Calculated properties

CdSnO2 in P4mm, at 3 GPa; LDA; cell volume per atom: 15 Å³ per atom
VCoSi in F-43m, +2% (001) biaxial strain; PET-OMat-S (machine-learned potential); cell volume per atom: 14 Å³ per atom [observed: unstrained VCoSi (Pnma): volume 12.23 Å³/atom (293 K, diffraction)]
Al4P3As in Cm, +1.2% (001) biaxial strain; GFN1-xTB (tight binding); cell volume per atom: 22 Å³ per atom
copper; PBE; cell volume per atom: 12 Å³ per atom [observed: volume 11.79 Å³/atom (293 K, diffraction)]